Calculated properties

crystal & symmetry & method & result & measured \\
\hline
RbMgP & No. 129 & hybrid DFT (HSE06) & computed band-gap energy 2.3 eV & - \\
Sr2Sn & No. 189 & r2SCAN+rVV10 & cell volume per atom 38 Å^3/atom & Sr2Sn (Pnma): volume = 37.94 Å³/atom (diffraction) \\